In2AlGaAs4 (Pm), 1 + 1 superlattice by DFT-HSE06 → theoretical band gap Eg 1.14 eV
BaAgBi (P63/mmc) by DFT-PBE → shear modulus (VRH average) 21.49 GPa, Hill Young's modulus EH 53.24 GPa, stiffness matrix element C11 79.50 GPa, stiffness matrix element C12 29.06 GPa, stiffness matrix element C13 16.58 GPa, stiffness matrix element C33 42.02 GPa
NbNI, sheet, two layers, parallel, I over I by PBE+D3(BJ) → work function φ 3.65 eV
Ga3AlP2SbAs (Pm), 2 + 2 superlattice by DFT-PBE → ΔEf -0.32 eV/atom
Ni3S2 (R32) by PET-OMat-S (machine-learned potential) → cell volume per atom 13.4 Å³ per atom; vs measured: volume 13.60 Å³/atom (diffraction)
PbSnSSe (P4/mmm) by DFT-r2SCAN → lattice parameter a 4.256 angstrom, unit-cell parameter c 5.989 angstrom, mass density 6.689 g/cc, mean nearest-neighbour distance 2.994 angstrom, mean S–neighbor distance (6 nearest neighbors) 3.004 angstrom
CdHgAs4 (F222), 1 + 1 superlattice by DFT-PBEsol → ΔEf 0.02 eV/atom
Pd2PbGe (Pmn2_1) by DFT-r2SCAN → electronic density of states near the Fermi level (within about 0.4 eV) 0.317 states/eV per atom
Nb2MoWS2Se6 (Pm), 2 + 2 superlattice by rVV10 → ΔEf -0.75 eV/atom
HfSSe, freestanding sheet, two layers, parallel, S over S by PBE+D3(BJ) → conduction band minimum below the vacuum level 5.06 eV
ThNBr (thorium nitride bromide) (P4/nmm) by optB88-vdW (remark: doubtful) → hole effective mass (harmonic mean over directions) 1.060 m_0
TaS2 (tantalum disulfide), freestanding sheet, two layers, turned 180°, S over S by DFT (LDA) → work function φ 6.26 eV
HfZrVN3 (P3m1) by DFT-PBEsol (remark: doubtful: it includes the strain energy of another functional's geometry) → ΔEf -1.66 eV/atom
Ta3Nb3Sb2 (R-3), 2 + 2 superlattice by DFT-r2SCAN → theoretical band gap Eg 0.00 eV
SnSSe, freestanding sheet, two layers, turned 180°, Se over S by PBE0@PBE → theoretical band gap Eg 2.04 eV
InTe (indium monotelluride), freestanding sheet, two layers, turned 180°, Te over a hollow by PBE+D3(BJ) → interlayer binding energy Eb of the two sheets 0.310 J/m²
PdPtSi2 (Pmn2_1), 2 + 2 superlattice by DFT-PBE (remark: doubtful: the average over energy may be far from the value at the Fermi level itself, and can even change the other way) → electronic density of states near the Fermi level (within about 0.4 eV) 0.246 states/eV per atom
HfZr2MoC2N2 (Pm), 2 + 2 superlattice by DFT (LDA) → electronic density of states near the Fermi level (within about 0.4 eV) 0.385 states/eV per atom
Zr4CN3 (C2/m) by DFT-r2SCAN → lattice parameter a 10.84 angstrom, lattice parameter b 3.266 angstrom, unit-cell parameter c 5.659 angstrom, mass density 7.053 g/cc, mean nearest-neighbour distance 2.296 angstrom, conventional unit-cell parameter β 99.97 degrees
Zn2SeS (P3m1), 4 + 4 superlattice by Stillinger-Weber (force field) → cell volume per atom 21.3 Å³ per atom
SnS2 (tin disulfide), freestanding sheet, two layers, turned 180°, S over Sn by PBE+D3(BJ) → interlayer binding energy Eb of the two sheets 0.301 J/m²
Sb2Se2Te, sheet, two layers, parallel, Se over Se by DFT (LDA) → conduction band minimum below the vacuum level 4.87 eV
InGaSb2 (P3m1), 1 + 1 superlattice by PET-MAD-S 1.6 (machine-learned potential) → cell volume per atom 32.0 Å³ per atom
MoReS2Te2 (Cm) by PBE+D3(BJ) → electronic density of states near the Fermi level (within about 0.4 eV) 0.407 states/eV per atom
Zn2TeSe (P3m1) by DFT-r2SCAN → ΔEf -0.67 eV/atom
WMo3 (P4/mmm) by PBE+SOC (remark: doubtful: it includes the strain energy of another functional's geometry) → ΔEf 0.00 eV/atom
Li2HfTa (Pmm2) by DFT-PBE (remark: doubtful: it includes the strain energy of another functional's geometry) → ΔEf 0.37 eV/atom
GeZrO4 (Pc) by DFT-PBEsol (remark: doubtful: it includes the strain energy of another functional's geometry) → ΔEf -2.62 eV/atom
Hf2ZrTiO8 (P-4m2), 1 + 1 superlattice by PET-OMAD-S (machine-learned potential) → cell volume per atom 10.6 Å³ per atom
In3AsSb2 (P3m1) by DFT-PBE → electronic density of states near the Fermi level (within about 0.4 eV) 0.054 states/eV per atom
WS2 (tungsten disulfide), freestanding sheet, two layers, parallel, S over W by r2SCAN+rVV10 → theoretical band gap Eg 1.49 eV
TiSeS (P-3m1), 2 + 2 superlattice by PBE+D3(BJ) (remark: doubtful) → electronic density of states near the Fermi level (within about 0.4 eV) 0.295 states/eV per atom